1. Ba2 Hf1 S2 Te2 (space group I4/mmm), 600 K: r2SCAN+rVV10 lattice component of thermal conductivity (κl) 1.5 W m⁻¹ K⁻¹, lattice thermal conductivity without isotope scattering 1.5 W m⁻¹ K⁻¹, lattice thermal conductivity at a grain size of 100 nm 1.2 W m⁻¹ K⁻¹, thermal diffusivity α (lattice only) 1.1 mm²/s, volumetric heat capacity at constant volume 1.32 MJ/(m³ K), heat-capacity-weighted anharmonic phonon linewidth as a percentage of frequency 5.7
2. beta-Be(OH)2: r2SCAN (remark: signs depend on the cell's orientation) r63 0.65 pm/V, r41 0.54 pm/V, r52 0.50 pm/V
3. Ba1 S3 (space group P2_12_12), positive charge carriers (holes): HSE06+SOC Seebeck coefficient S at T = 600 K and doping concentration 1e+18 cm⁻³ 732 μV/K, Seebeck coefficient S at T = 600 K and doping concentration 1e+19 cm⁻³ 534 μV/K, Seebeck coefficient S at T = 600 K and doping concentration 1e+20 cm⁻³ 336 μV/K, Seebeck coefficient S at T = 600 K and doping concentration 1e+21 cm⁻³ 143 μV/K
4. S4 Ta1 Tl3 (space group I-43m): r2SCAN+rVV10 volume 28.0 Å3/atom [measured: volume = 28.20 Å³/atom (diffraction)]
5. Cu1 Ni1 Sb2 (space group P-3m1): r2SCAN phonon energy at which the cumulative resistivity at 77 K reaches 50% of its total 12 meV
6. Cu2 Mg1 Se4 Sn1 (space group P-42m): r2SCAN Fermi-level DOS including spin-orbit effects 0.03 per eV per atom
7. Cr2 Se4 V1 (space group C2/m), 300 K: r2SCAN cubic anharmonic force as a percentage of the harmonic force at classical thermal displacements 18, percent of heat-carrying phonon scattering due to four-phonon processes 5, wave-like tunneling share of κL in percent 1
8. ordered Hg0.5Cd0.5Te (space group R3m): r2SCAN+rVV10 phonon band center 92 cm-1, Debye temperature θD from the average phonon frequency 177 K, largest frequency gap in the phonon band structure 0 cm-1, zero-point vibrational energy 17.2 meV atom⁻¹, constant-volume specific heat (Cv, 298 K) 0.172 kJ/(kg K)
9. ordered BaAs0.5P0.5 (space group Cm), 300 K: r2SCAN+rVV10 median mean free path of heat carriers 24 nm, median group velocity vg of the heat carriers 2.0 km s⁻¹, median lifetime of heat-carrying phonons 11 ps
10. SrMgO2 (space group Pnma), electrons: HSE06+SOC Seebeck coefficient S at room temperature and doping concentration 1e+18 cm⁻³ -366 μV/K, Seebeck coefficient S at room temperature and doping concentration 1e+19 cm⁻³ -180 μV/K, Seebeck coefficient S at room temperature and doping concentration 1e+20 cm⁻³ -52 μV/K
11. In1 Sb1 Te3 (space group P2_1/m): r2SCAN+rVV10 Fermi-level DOS including spin-orbit effects 0.09 per eV per atom
12. O5 Pr2 S2 Ti2 (space group I4/mmm), conduction-band electrons: HSE06 largest ratio of power factor to scattering time at room temperature 9.4 ×10¹⁰ W/(m K² s), largest ratio of power factor to scattering time at 600 K 19 ×10¹⁰ W/(m K² s), largest ratio of power factor to scattering time at 900 K 27 ×10¹⁰ W/(m K² s)
13. Hf1 S3 Sn1 (space group Pnma), 300 K: r2SCAN+rVV10 phononic part of the thermal conductivity for heat flow along the crystallographic a axis 0.98 W m⁻¹ K⁻¹, κ_lat (b axis) 4.5 W m⁻¹ K⁻¹, lattice thermal conductivity along the c axis 0.73 W m⁻¹ K⁻¹
14. Ge1 Mn1 Rh1 Ti1 (space group F-43m), 300 K: r2SCAN phonon frequency below which 50% of the heat is carried for a grain size of 100 nm 131 cm-1, phonon frequency below which 90% of the heat is carried for a grain size of 100 nm 248 cm-1
15. Hf1 N2 O1 Zr1 (space group I4mm): r2SCAN maximum polar-mode LO frequency ωLO 943 cm-1
16. Ru4 Sc11 (space group Fm-3m): r2SCAN dω/dP of the highest-frequency phonon 3.1 cm-1/GPa, Grueneisen coefficient of the highest-lying vibrational mode 1.05, lowest mode Grüneisen parameter γi, excluding modes below 50 cm-1 0.69, bulk modulus B 97 GPa
17. BaMn2FeSi2O9 (space group C2), at 300 K: r2SCAN+U median vg (heat carriers, lowest-κ direction) 2.5 km s⁻¹, median phonon scattering time for heat-carrying modes in the direction of poorest heat conduction 12 ps
18. double perovskite Sr2LuIrO6, 300 K: r2SCAN phononic part of the thermal conductivity for heat flow along the crystallographic a axis 3.7 W m⁻¹ K⁻¹, κ_lat (b axis) 3.9 W m⁻¹ K⁻¹, lattice thermal conductivity along the c axis 3.8 W m⁻¹ K⁻¹
19. Fe1 O8 P2 Sn1 (space group P2_1/m): r2SCAN+U axial strain εa (%) at a volume strain of 1% 0.29, percentage b-axis strain at 1% volumetric strain 0.37, percent change in lattice parameter c per 1% change in volume 0.35
20. Ag1 Ga1 P2 S6 (space group C2): r2SCAN+rVV10 and r2SCAN Fröhlich α (electrons) 0.967, electron-polaron binding energy Eb 27 meV, polaron mass for electrons 0.45 m_e, hole Fröhlich coupling constant 1.59, hole-polaron binding energy Eb 44 meV, m* (hole polaron) 1.3 m_e
21. In1 O4 Ta1 (space group Pnc2): r2SCAN (remark: without LO-TO splitting) highest phonon wavenumber at q = 0 (without LO–TO splitting) 849 cm-1 [measured: In1 O4 Ta1 (P2/c): highest zone-centre phonon = 829 cm⁻¹ (powder, Raman scattering)]
22. Co1 P2 (space group P2_1/c): r2SCAN+SOC (remark: The undoped crystal's own electrons and holes change the coefficient by 10 μV/K or more up to 10¹⁹ per cm³ at 600 K and up to 10²⁰ at 900 K, and the second set's often at heavier doping and lower temperature too. Those values hang on the gap, and on giving electrons and holes the same relaxation time. r2SCAN usually makes a gap too narrow. HSE06 gives these bands a gap of 0.77 eV) intrinsic conductivity normalised by the relaxation time τ at room temperature 0.00011 ×10¹⁸ per Ω m s, intrinsic conductivity normalised by the relaxation time τ at 600 K 0.072 ×10¹⁸ per Ω m s, intrinsic conductivity normalised by the relaxation time τ at 900 K 0.81 ×10¹⁸ per Ω m s
23. Si1 Te4 Zn2 (space group I-42m), conduction-band electrons: HSE06+SOC (S²σ/τ)_max at room temperature subject to abs(S) ≥ 100 μV/K 3.0 ×10¹⁰ W/(m K² s), (S²σ/τ)_max at T = 600 K subject to abs(S) ≥ 100 μV/K 15 ×10¹⁰ W/(m K² s)
24. Ge1 Hf3 O8 (space group P-43m), positive charge carriers (holes): r2SCAN+SOC (remark: The holes are so heavy that they may hop rather than move in bands, which the calculation assumes) Seebeck coefficient S at T = 600 K and doping concentration 1e+18 cm⁻³ 896 μV/K, Seebeck coefficient S at T = 600 K and doping concentration 1e+19 cm⁻³ 697 μV/K, Seebeck coefficient S at T = 600 K and doping concentration 1e+20 cm⁻³ 499 μV/K, Seebeck coefficient S at T = 600 K and doping concentration 1e+21 cm⁻³ 299 μV/K
25. Ag1 Se2 Y1 (space group P2_12_12_1): r2SCAN strongest infrared line wavenumber 147 cm-1, intensity of the strongest infrared line 336 km/mol, IR intensity summed over all modes 1134 km/mol, maximum polar-mode LO frequency ωLO 229 cm-1
26. In1 Mo1 O6 Sn1 (space group P4_2nm): r2SCAN+U and HSE06 static dielectric constant κ 28.0
27. Al5 As3 Se3 (space group Pmm2), 600 K: r2SCAN median heat-carrier speed in the most thermally conductive direction 2.0 km s⁻¹, median heat-carrier lifetime in the most thermally conductive direction 14 ps
28. Cu3 Er2 S5 Tl1 (space group Cmcm): r2SCAN Fröhlich α (electrons) 1.48, electron-polaron binding energy Eb 34 meV, polaron mass for electrons 0.85 m_e, hole Fröhlich coupling constant 2.72, hole-polaron binding energy Eb 63 meV, mean polar LO phonon energy 22 meV
29. As2 O6 Ti1 Zn1 (space group Cm): r2SCAN (remark: without LO-TO splitting) highest phonon wavenumber at q = 0 (without LO–TO splitting) 809 cm-1
30. Bi1 Mg2 Sb1 Sr1 (space group P3m1): r2SCAN+rVV10 root-mean-square displacement of Sr along one axis at 298 K 0.109 Å, root-mean-square displacement of Mg along one axis at 298 K 0.113 Å, root-mean-square displacement of Bi along one axis at 298 K 0.101 Å, root-mean-square displacement of Sb along one axis at 298 K 0.098 Å
31. wurtzite-derived Zn2PN3: r2SCAN hole polaron binding energy (Fröhlich model) 109 meV, Fröhlich binding energy for electrons 65 meV
32. Tb3SiBr3 (space group I4132): r2SCAN temperature coefficient of resistivity at room temperature 0.35 % per K, electrical resistivity at 77 K 17 μΩ-cm, 300 K resistivity of a 8 nm line along the most conductive of the three axes 130 μΩ-cm, current-weighted carrier mean free path ℓ (300 K) 6.0 nm, τ_Drude (300 K) 15 fs, carrier thermal conductivity at room temperature according to the Wiedemann–Franz law 8.3 W m⁻¹ K⁻¹